Compound; Space group; Case; Method; Remark; Result; measured
Os2Al3; I4/mmm; -; r2SCAN; -; "DOS near E_F (about ±0.2 eV) 0.332 states/eV per atom; ħω_p (directional average) 4.412 eV; in-plane Drude plasma frequency 5.083 eV; unscreened plasma frequency along c 2.595 eV; directionally averaged resistivity–mean free path product 16.03 10⁻¹⁶ Ω m²; basal-plane resistivity scaling figure of merit (ρ_0λ) 12.37 10⁻¹⁶ Ω m²"; -
AuIn2; Fm-3m, No. 225; pressurized to 4 GPa; WC; -; "DOS near E_F (about ±0.2 eV) 0.333 states/eV per atom; avg. Fermi velocity v_F 11.87 10⁵ m/s"; -
PTa; P-6m2, No. 187; -; PBE; -; "DOS near E_F (about ±0.2 eV) 0.155 states/eV per atom; avg. Fermi velocity v_F 3.538 10⁵ m/s"; -
In2Li3; R-3m, No. 166; -; r2SCAN; -; DOS near E_F (about ±0.2 eV) 0.203 states/eV per atom; -
CuPt2; P-3m1, No. 164; -; PBEsol; -; "DOS near E_F (about ±0.2 eV) 0.986 states/eV per atom; avg. Fermi velocity v_F 4.601 10⁵ m/s; ħω_p (directional average) 7.519 eV; in-plane Drude plasma frequency 8.036 eV; unscreened plasma frequency along c 6.359 eV; directionally averaged resistivity–mean free path product 5.500 10⁻¹⁶ Ω m²"; -
CaNi2Si2; I4/mmm, No. 139; -; WC; -; DOS near E_F (about ±0.2 eV) 0.580 states/eV per atom; -
InTe; Fm-3m; at 1.5 GPa; WC+SOC; -; "DOS near E_F (about ±0.2 eV) 0.454 states/eV per atom; avg. Fermi velocity v_F 10.17 10⁵ m/s"; -
fluorite-type Al2Cu; -; -; PBEsol; -; "DOS near E_F (about ±0.2 eV) 0.276 states/eV per atom; avg. Fermi velocity v_F 11.48 10⁵ m/s; Voigt–Reuss–Hill shear modulus 60.00 GPa; VRH-averaged elastic modulus E 151.5 GPa; C11 174.5 GPa; C12 72.24 GPa"; "Al2Cu (I4/mcm): shear modulus 41.4 GPa (4.2 K, ultrasonic pulse-echo); Al2Cu (theta phase, I4/mcm): Young's modulus 109.9 GPa (4.2 K, pulse-echo-overlap ultrasound)"
CuIrMoW; Pmm2, No. 25; -; LDA; -; "DOS near E_F (about ±0.2 eV) 0.662 states/eV per atom; avg. Fermi velocity v_F 4.142 10⁵ m/s"; -
NbP2; P6/mmm, No. 191; -; PBE; -; "DOS near E_F (about ±0.2 eV) 0.704 states/eV per atom; avg. Fermi velocity v_F 6.251 10⁵ m/s"; -
CrB-type ScSi; -; -; PBE; -; "DOS near E_F (about ±0.2 eV) 0.532 states/eV per atom; avg. Fermi velocity v_F 4.220 10⁵ m/s"; -
N2TaTi; P-3m1, No. 164; -; r2SCAN; -; "DOS near E_F (about ±0.2 eV) 0.548 states/eV per atom; avg. Fermi velocity v_F 3.500 10⁵ m/s; ħω_p (directional average) 4.872 eV; in-plane Drude plasma frequency 5.381 eV; unscreened plasma frequency along c 3.645 eV; directionally averaged resistivity–mean free path product 9.558 10⁻¹⁶ Ω m²"; -
L12 Pt3Y; Pm-3m, No. 221; under biaxial strain of -1% in the (001) plane; r2SCAN; -; "DOS near E_F (about ±0.2 eV) 0.663 states/eV per atom; avg. Fermi velocity v_F 4.255 10⁵ m/s; ħω_p (directional average) 5.036 eV; in-plane Drude plasma frequency 5.064 eV; unscreened plasma frequency along c 4.979 eV; directionally averaged resistivity–mean free path product 10.82 10⁻¹⁶ Ω m²"; -
rock salt SeY; Fm-3m, No. 225; under biaxial strain of -1% in the (001) plane; PBEsol; -; "DOS near E_F (about ±0.2 eV) 0.476 states/eV per atom; avg. Fermi velocity v_F 8.666 10⁵ m/s; ħω_p (directional average) 6.606 eV; in-plane Drude plasma frequency 6.628 eV; unscreened plasma frequency along c 6.562 eV; directionally averaged resistivity–mean free path product 10.48 10⁻¹⁶ Ω m²"; -
B2 RuZr; -; under biaxial strain of +3% in the (001) plane; r2SCAN; -; "DOS near E_F (about ±0.2 eV) 0.278 states/eV per atom; ħω_p (directional average) 4.439 eV; in-plane Drude plasma frequency 4.352 eV; unscreened plasma frequency along c 4.607 eV; directionally averaged resistivity–mean free path product 19.25 10⁻¹⁶ Ω m²; basal-plane resistivity scaling figure of merit (ρ_0λ) 19.85 10⁻¹⁶ Ω m²"; -
Nb3Al5; P4/mmm; -; PBE; -; DOS near E_F (about ±0.2 eV) 0.502 states/eV per atom; -
IrCuAl; F-43m; -; LDA; -; "DOS near E_F (about ±0.2 eV) 0.442 states/eV per atom; avg. Fermi velocity v_F 5.034 10⁵ m/s"; -
B20 PtAl; P213; -; r2SCAN; doubtful; DOS near E_F (about ±0.2 eV) 0.158 states/eV per atom; -
AgSn; P-3m1, No. 164; -; PBEsol; -; "DOS near E_F (about ±0.2 eV) 0.435 states/eV per atom; ħω_p (directional average) 9.154 eV; in-plane Drude plasma frequency 9.280 eV; unscreened plasma frequency along c 8.898 eV; directionally averaged resistivity–mean free path product 7.714 10⁻¹⁶ Ω m²; basal-plane resistivity scaling figure of merit (ρ_0λ) 7.480 10⁻¹⁶ Ω m²"; -
CsCl-type CaTl; Pm-3m; -; PBEsol; -; "DOS near E_F (about ±0.2 eV) 0.492 states/eV per atom; avg. Fermi velocity v_F 9.083 10⁵ m/s; Voigt–Reuss–Hill shear modulus 19.70 GPa; VRH-averaged elastic modulus E 50.10 GPa; C11 49.30 GPa; C12 30.20 GPa"; -
IrO2; P42/mnm, No. 136; under biaxial strain of +0.8% in the (001) plane; LDA; -; "DOS near E_F (about ±0.2 eV) 0.479 states/eV per atom; strain energy E_s 2.161 meV atom⁻¹; mean biaxial stress (tension positive) 4.069 GPa"; -
Ba2N; R-3m; at 1 GPa; r2SCAN; -; "DOS near E_F (about ±0.2 eV) 0.546 states/eV per atom; avg. Fermi velocity v_F 3.035 10⁵ m/s; ħω_p (directional average) 2.163 eV; in-plane Drude plasma frequency 2.591 eV; unscreened plasma frequency along c 0.781 eV; directionally averaged resistivity–mean free path product 34.66 10⁻¹⁶ Ω m²"; -
ordered Ga0.5Al0.5Sb; C222, No. 21; -; PBEsol; -; "DOS near E_F (about ±0.2 eV) 0.368 states/eV per atom; avg. Fermi velocity v_F 10.41 10⁵ m/s; ħω_p (directional average) 7.625 eV; directionally averaged resistivity–mean free path product 10.61 10⁻¹⁶ Ω m²"; -
rock salt NZr; -; under biaxial strain of -3% in the (001) plane; r2SCAN; -; "DOS near E_F (about ±0.2 eV) 0.308 states/eV per atom; avg. Fermi velocity v_F 10.63 10⁵ m/s; ħω_p (directional average) 9.248 eV; in-plane Drude plasma frequency 9.417 eV; unscreened plasma frequency along c 8.900 eV; directionally averaged resistivity–mean free path product 6.457 10⁻¹⁶ Ω m²"; NZr (Fm-3m): plasma energy 7.35 eV (film, 295 K, Drude-Lorentz fit to published optical spectra)
Ge2Ru2Y; I4/mmm, No. 139; -; PBEsol; -; "DOS near E_F (about ±0.2 eV) 0.565 states/eV per atom; Voigt–Reuss–Hill shear modulus 61.92 GPa; VRH-averaged elastic modulus E 163.1 GPa; C11 222.2 GPa; C12 103.4 GPa; C13 116.5 GPa"; -
IrS2; P42/mnm, No. 136; -; LDA; -; DOS near E_F (about ±0.2 eV) 0.920 states/eV per atom; -
B2 AlCo; Pm-3m, No. 221; -; LAK; -; "DOS near E_F (about ±0.2 eV) 0.333 states/eV per atom; avg. Fermi velocity v_F 3.014 10⁵ m/s"; -
L12 ScAl3; Pm-3m; at 2.5 GPa; LDA; -; "DOS near E_F (about ±0.2 eV) 0.286 states/eV per atom; avg. Fermi velocity v_F 8.002 10⁵ m/s"; -
Mo2NbZr; Fm-3m, No. 225; -; r2SCAN; doubtful; DOS near E_F (about ±0.2 eV) 1.080 states/eV per atom; -
rock salt PSc; -; -; r2SCAN; -; "DOS near E_F (about ±0.2 eV) 0.104 states/eV per atom; ħω_p (directional average) 2.694 eV; directionally averaged resistivity–mean free path product 49.33 10⁻¹⁶ Ω m²"; -
α-Sn; -; -; revPBE+SOC; -; DOS near E_F (about ±0.2 eV) 0.062 states/eV per atom; -
IrRhNiAl3; P4mm; -; PBEsol; -; "DOS near E_F (about ±0.2 eV) 0.422 states/eV per atom; Voigt–Reuss–Hill shear modulus 88.96 GPa; VRH-averaged elastic modulus E 233.8 GPa; C11 304.9 GPa; C12 146.6 GPa; C13 183.4 GPa"; -